Task: estimate the DFT-PBEsol result for ZrAgIn2 (P4/mmm, #123).
Answer: volume 20.2 Å³/atom

Task: estimate the DFT (r2SCAN) result for CaScTiPt2 (I-4m2, #119).
Answer: volume 21.2 Å³/atom

Q: What does optB86b-vdW give for YNiHgSn2 (I-4m2, #119)?
A: The volume is 22.4 Å³/atom.

Task: estimate the PET-MAD-S 1.6+D3(BJ) (machine-learned potential) result for AlRhF6 (R-3, #148).
Answer: volume 10.9 Å³/atom

Task: estimate the DFT (r2SCAN) result for Be2CuInTe4 (I-42m, #121).
Answer: volume 26.4 Å³/atom

Q: What does vdW-DF-cx give for RbK4AuP2 (R-3m, #166)?
A: The volume is 30.2 Å³/atom.

Q: What does hybrid DFT (HSE06) give for In3Al2Sb5 (I-4m2, #119)?
A: The volume is 32.7 Å³/atom.

Task: estimate the hybrid DFT (HSE06) result for Ba2Sc2AsP (Imma, #74).
Answer: volume 32.9 Å³/atom

Task: estimate the DFT-PBEsol result for Mo2Rh (I4/mmm).
Answer: volume 14.7 Å³/atom

Q: What does HSEsol+SOC give for InAuNiSn (P3m1) (-0.75% biaxial strain in the (11-20) plane)?
A: The volume is 18.7 Å³/atom.

Task: estimate the DFT (r2SCAN) result for LiScPb2O6 (R3, #146) (+0.8% strain applied along the [11-20] axis).
Answer: volume 12.6 Å³/atom

Task: estimate the PET-OMat-S (machine-learned potential) result for In3GaPSb3 (Pm, #6).
Answer: volume 32.3 Å³/atom

Task: estimate the PBEsol+SOC result for Mg2AuGaSe4 (I-42m).
Answer: volume 25.0 Å³/atom

Q: What does DFT-PBEsol give for AuSn2In (P4/mmm)?
A: The volume is 23.3 Å³/atom.

Task: estimate the MACE-MPA-0 (machine-learned potential) result for Nb2Mn3Si (R-3m, #166).
Answer: volume 13.5 Å³/atom

Q: What does DFT (LDA) give for TaPt (P4/mmm, #123)?
A: The volume is 15.5 Å³/atom.

Task: estimate the hybrid DFT (HSE06) result for GeSiCSn (P3m1, #156).
Answer: volume 18.4 Å³/atom

Task: estimate the DFT (r2SCAN) result for SnGeSi6 (Pm).
Answer: volume 22.0 Å³/atom

Task: estimate the DFT (r2SCAN) result for ScSb3Ga4O12 (P2, #3).
Answer: volume 13.0 Å³/atom

Q: What does DFT (LDA) give for ScIn3O4Cl2Br2 (Fmm2, #42)?
A: The volume is 19.2 Å³/atom.

Task: estimate the DFT (r2SCAN) result for In2Al5P7 (I-4m2, #119).
Answer: volume 21.9 Å³/atom

Task: estimate the DFT-PBEsol result for Rb2LuBiS4 (P2/m) (at 4 GPa).
Answer: volume 24.8 Å³/atom

Q: What does DFT-PBEsol give for Ba2LaNbO6 (R-3, #148)?
A: The volume is 15.8 Å³/atom.
Experiment gives Ba2LaNbO6 (C2/m) a volume of 15.61 Å³/atom (300 K, diffraction).

Q: What does SCAN+rVV10 give for Lu2Sn2O7 (C2/m, #12)?
A: The volume is 15.3 Å³/atom.